DFT results

1. SrSc3Mg2 (P-6m2): r²SCAN+rVV10 crystallographic density Dx 2.73 g/cc, energy of cohesion 2.88 eV atom⁻¹, density of states at the Fermi energy 0.932 per eV per atom
2. InHf3S6 (R-3): r²SCAN+rVV10 net spin moment 0.0 μB/atom
3. AcB6 (Pm-3m): r2SCAN net spin moment 0.0 μB/atom
4. W2Os (P42/mnm): r2SCAN V/N 15 A^3/atom
5. WZ aluminium arsenide: HSE06+D3 V/N 22 A^3/atom; vs observed: AlAs (F-43m): volume = 22.67 Å³/atom (diffraction)
6. Ca2HgPb2SnAs2Se2 (R-3m): r²SCAN+rVV10 V/N 28 A^3/atom
7. niobium(II) sulfide (I41md), (001) surface plane: r2SCAN surface energy 1.2 J/m^2
8. Y3Sc3Ni2 (Pmc21): r2SCAN (remark: the magnetic order is undecided) site magnetic moment (max.) 0.06 Bohr magnetons, magnetization 0.04 T, abs(P(EF)) 14 %
9. vacancy-ordered double perovskite cesium hexaiodotellurate: HSE06 with spin-orbit coupling calculated band-gap energy 1.7 eV; vs observed: optical gap = 1.52 eV (optical)
10. TiMo3C4 (P-3m1), (10-10) surface plane: r2SCAN surface energy 2.4 J/m^2
11. KSrCaYTe4 (R3m): r²SCAN+rVV10 V/N 35 A^3/atom
12. AlPoI (Pmn21): HSE06 calculated band-gap energy 2.8 eV
13. CdAl4As2S4 (C222): G0W0 from r²SCAN (with r²SCAN's spin-orbit coupling added) calculated lowest direct energy gap at the G0W0 level including spin–orbit interaction 3.05 eV, calculated direct QP gap minus fundamental QP gap (G_0W_0, SOC included) 0.00 eV
14. CoRuAlSi (P4/nmm): r2SCAN shear elastic modulus 131 GPa, E-modulus 331 GPa
15. ZrPdSb (Pnma): r2SCAN shear elastic modulus 35 GPa, E-modulus 97 GPa
16. β-YDS: r²SCAN+rVV10 bulk modulus K 149 GPa; vs observed: Y2Si2O7 (γ, P21/c): bulk modulus = 112 GPa (ceramic)
17. Rb2Co3Ni6In6Sn5 (R-3m): r²SCAN+rVV10 bulk modulus K 50 GPa
18. KHTe2O6F2 (P-1), (011) surface: r²SCAN+rVV10 surface energy 0.2 J/m^2
19. Ti3AlN (Cmcm), (011) surface: r2SCAN work function 3.8 eV
20. FeAl7(BAs4O16)(AsO4)5 (C2): r²SCAN+U (remark: the magnetic order is undecided) net spin moment 0.1 μB/atom
21. HfPt7Cu (P312): r2SCAN net spin moment 0.0 μB/atom
22. NaLi10Ca4NbSi4S20 (I-42m), (001) surface plane: r²SCAN+rVV10 (remark: from the mean of two faces 1.1 eV apart) semilocal ionisation potential IP = E_vac − EV 6.20 eV, depth of the conduction band minimum below the vacuum level in semilocal DFT 4.21 eV
23. Ba2NiIrO6 (P-6m2): r²SCAN+U site magnetic moment (max.) 1.55 Bohr magnetons, magnetization 0.00 T
24. LaLuB2O6 (P21/c): r²SCAN+U ΔSCF Ce³⁺ Stokes shift 0.35 eV